Calculated properties

r2SCAN+rVV10 predicts that trigonal Al3B5N5Sb3 (space group P3m1) has a cell volume per atom of 12.1 Å3/atom. WC gives orthorhombic Ni4Ru3Al (space group Pmmm) (ε_biax = -0.75% in the (001) plane) a D(E) averaged from about 0.2 eV below to about 0.2 eV above E_F of 1.169 states/eV per atom. PET-OMat-S (machine-learned potential) predicts that orthorhombic ZrCrSb (space group Pnma) has a cell volume per atom of 19.2 Å3/atom. PBEsol+DMFT predicts that tetragonal Ti2CrAg (space group P4/mmm) has a theoretical electronic band gap of 0.00 eV. MN12-SX predicts that UAsSe (space group P4/nmm) has a total magnetic moment per atom of 0.89 μB/atom. Experiment gives UAsSe (P4/nmm) a saturation moment per atom of 0.43 μB (4.2 K, spontaneous moment from easy-axis magnetisation). GGA-PBEsol gives trigonal Ga2Al4AsSb5 (space group P3m1) a cell volume per atom of 28.0 Å3/atom. PBEsol+SOC predicts that fct CoPt has a total magnetic moment per atom of 1.08 μB/atom. Experimentally, it has a net moment of 1.2 μB/atom. r²SCAN predicts that cubic ErOH (space group F-43m) has a theoretical electronic band gap of 0.00 eV. PBE0@PBE gives tetragonal ordered Ge0.125Si0.875 (space group P-4m2) a theoretical electronic band gap of 1.66 eV. GGA-PBEsol gives rhombohedral BeZn6Se7 (space group R3m) (remark: without LO-TO splitting) an ω_max(Γ) of 524 1/cm. r2SCAN+D3(BJ) predicts that monoclinic BiAs7S12 (space group Pm) (ε_biax = -1.6% in the (010) plane) has a distance from arsenic to the furthest atom in its first coordination sphere of 2.688 Å and an ε_⊥ (normal to the (010) plane) of 0.568 %. vdW-DF-cx predicts that Hf3NbCN3 (space group Amm2) (-0.5% biaxial strain in the (001) plane) has a D(E) averaged from about 0.2 eV below to about 0.2 eV above E_F of 0.294 states/eV per atom. MACE-MPA-0 (machine-learned potential) gives trigonal Pb4Cd4S7Se (space group P3m1) (remark: without LO-TO splitting) an ω_max(Γ) of 271 1/cm. GFN1-xTB (tight binding) predicts that Pb3CdSe2Te2 (space group R-3m) (+0.75% biaxial strain in the (11-20) plane) has an elastic strain energy of 0.917 meV/atom and an average in-plane normal stress (+ tensile, − compressive) of 0.693 GPa. r²SCAN gives MgBH5 (space group C2/c) a directionally averaged hole effective mass (harmonic mean) of 1.430 mₑ. r²SCAN predicts that orthorhombic HfNb3Pt8 (space group Immm) has a D(E) averaged from about 0.4 eV below to about 0.4 eV above E_F of 0.366 states/eV per atom. SOGGA predicts that AlMo5W3 (space group Imm2) has a D(E) averaged from about 0.2 eV below to about 0.2 eV above E_F of 0.497 states/eV per atom. GGA-PBEsol predicts that orthorhombic ScCoSiC (space group Pmc2_1) has a cell volume per atom of 13.2 Å3/atom. PET-OMAD-S (machine-learned potential) predicts that La2PtAs2 (space group P63/mmc) has a lowest zone-center optical phonon frequency (negative if imaginary) of -28.47 1/cm. SCAN gives hexagonal Hf2CSe (space group P6_3/mmc) (ε_biax = +0.8% in the (0001) plane) a D(E) averaged from about 0.2 eV below to about 0.2 eV above E_F of 0.165 states/eV per atom, an elastic strain energy of 2.148 meV/atom and an average in-plane normal stress (+ tensile, − compressive) of 2.763 GPa. r2SCAN+SOC predicts that monoclinic CaLaY2Te4 (space group P2/m) has a D(E) averaged from about 0.2 eV below to about 0.2 eV above E_F of 0.527 states/eV per atom. HSE06 predicts that rhombohedral HgMg4Se2Te3 (space group R3m) (-0.8% uniaxial strain parallel to [11-20]) has a theoretical electronic band gap of 1.52 eV. GGA-PBEsol predicts that monoclinic In4AlPAs4 (space group Cm) (ε_biax = -1% in the (001) plane) has a cell volume per atom of 26.1 Å3/atom. SCAN+rVV10 predicts that orthorhombic AgAuS (space group Ima2) (remark: doubtful: the cell isn't fully relaxed) has a median photon energy of the optical transitions of 3.795 eV.